Computed values

crystal  symmetry  case  lab value  method  remark  result
Zr2As  I4/mmm  -  -  HSE  -  lowest optical phonon at the zone centre (negative if imaginary) 102.5 cm⁻¹
Cu2Sb-type manganese aluminum germanide  P4/nmm  -  -  r²SCAN  without LO-TO splitting  highest zone-center phonon 344 cm⁻¹
MgHfRuRh  F-43m  -  -  rSCAN  -  calculated band gap 0.00 eV
KIrF6 (potassium hexafluoroiridate(V))  R-3m  -  -  r²SCAN  -  lattice constant a 7.567 Å; lattice constant c 7.266 Å; density 4.774 g/cm³; mean distance to the nearest neighbour 2.007 Å
HfZrSe3Te  P3m1  +1% biaxial strain in the (0001) plane  -  r2SCAN+rVV10  without LO-TO splitting  highest zone-center phonon 248 cm⁻¹
Pt2Cu2InSn  I4mm  -  -  GGA-PBEsol  -  formation energy -0.31 eV per atom
FrK4Br5  Immm  -  -  r2SCAN+D3(BJ)  doubtful  hole mass (harmonic mean over directions) 0.985 m_e
γ-TiAl  P4/mmm  +1.2% shear strain between [001] and [110]  unstrained TiAl (phase not stated): band gap = 0 eV (metallic, no gap)  OFR2  -  calculated band gap 0.00 eV
MoWReS5Te  Cm  -  -  rev-vdW-DF2  -  calculated band gap 0.00 eV
Ga3Al3P2As4  P3m1  -  -  revM06  -  calculated band gap 3.21 eV
CaV2O6 (calcium metavanadate)  C2/m  uniaxial [001] strain of -0.5%  unstrained CaV2O6 (C2/m): highest zone-centre phonon = 958 cm⁻¹ (powder, Raman spectroscopy)  r²SCAN  without LO-TO splitting  highest zone-center phonon 1002 cm⁻¹
AgIn2S3I  Cm  -  -  GGA-PBEsol  -  lowest optical phonon at the zone centre (negative if imaginary) 21.48 cm⁻¹
SO3  P21/c  +2% biaxial strain in the (010) plane  -  r2SCAN+D3(BJ)  without LO-TO splitting  highest zone-center phonon 1525 cm⁻¹
AgLaTiO4  P4/nmm  -  -  N12  -  calculated band gap 1.12 eV
ZnLaAg2  R-3m  -  -  r²SCAN  -  calculated band gap 0.00 eV
SrCaNBr  R3m  -  -  WC  -  calculated smallest direct gap 2.103 eV
Zr6AlGa2N3  C2/m  -  -  optB86b-vdW  -  density of states within about 0.4 eV of the Fermi level 0.378 states/eV per atom
Sr2CuO3  Immm  -  volume = 14.54 Å³/atom (diffraction)  HSE12  -  volume 14.4 Å³ per atom
IrPt3Rh4  R-3m  -  -  HSE03  -  density of states within about 0.2 eV of the Fermi level 1.255 states/eV per atom
YCo2B2  Fddd  -  -  r²SCAN  -  density of states within about 0.2 eV of the Fermi level 0.419 states/eV per atom
Hf2RuCu  Fm-3m  -  -  optB88-vdW  without LO-TO splitting  highest zone-center phonon 147 cm⁻¹
Cs2CuAuCl6  I4/mmm  -  -  HSE  doubtful: two programs disagree under PBEsol  calculated band gap 1.47 eV
delafossite silver aluminate  R-3m  pressure: 3 GPa  AgAlO2 (P63/mmc) at ambient pressure: volume = 11.09 Å³/atom (diffraction)  r2SCAN+rVV10  -  volume 10.7 Å³ per atom
CoZn2  P-3m1  -  -  DFT-LDA  -  density of states within about 0.2 eV of the Fermi level 0.978 states/eV per atom; mean Fermi velocity 2.802 10⁵ m/s; spin polarisation near the Fermi level -56.80 %; largest spin moment on one atom 1.214 μB
Cs3TaS2Se2  Fmm2  +2% (001) biaxial strain, out-of-plane dimension fixed  -  MACE-MPA-0 (machine-learned potential)  without LO-TO splitting  highest zone-center phonon 402 cm⁻¹
K2AlGaSe4  I-4  -  -  HSE  doubtful: it includes the strain energy of another functional's geometry  energy of mixing from KGaSe2 and KAlSe2 in the I-42d structure 0.377 meV/atom
wurtzite ZnS  P63mc  -1.5% uniaxial strain along [1-100]  unstrained ZnS (P63mc): volume = 19.81 Å³/atom (diffraction)  Stillinger-Weber (force field)  -  volume 19.7 Å³ per atom
Ti2MoSn  Ama2  -  -  r²SCAN  -  density 7.492 g/cm³; mean distance to the nearest neighbour 2.619 Å; lattice constant a 5.209 Å; lattice constant b 7.198 Å; lattice constant c 7.338 Å; mean distance from the Mo site to its 14 nearest neighbours 2.998 Å
Rb2Ag2SeTe  P-6m2  -3% biaxial strain in the (10-10) plane  -  DFT-LDA  without LO-TO splitting  highest zone-center phonon 189 cm⁻¹
AgCuIn  I4mm  -  -  LDA (VWN)  -  density of states within about 0.2 eV of the Fermi level 0.252 states/eV per atom; mean Fermi velocity 11.84 10⁵ m/s
ZnYAl4  Immm  -  -  r2SCAN+rVV10  doubtful: it includes the strain energy of another functional's geometry  formation energy -0.20 eV per atom
Hf2Co3Al  Cmmm  -  -  r²SCAN  -  density of states within about 0.2 eV of the Fermi level 0.320 states/eV per atom; spin polarisation near the Fermi level 81.27 %; largest spin moment on one atom 1.158 μB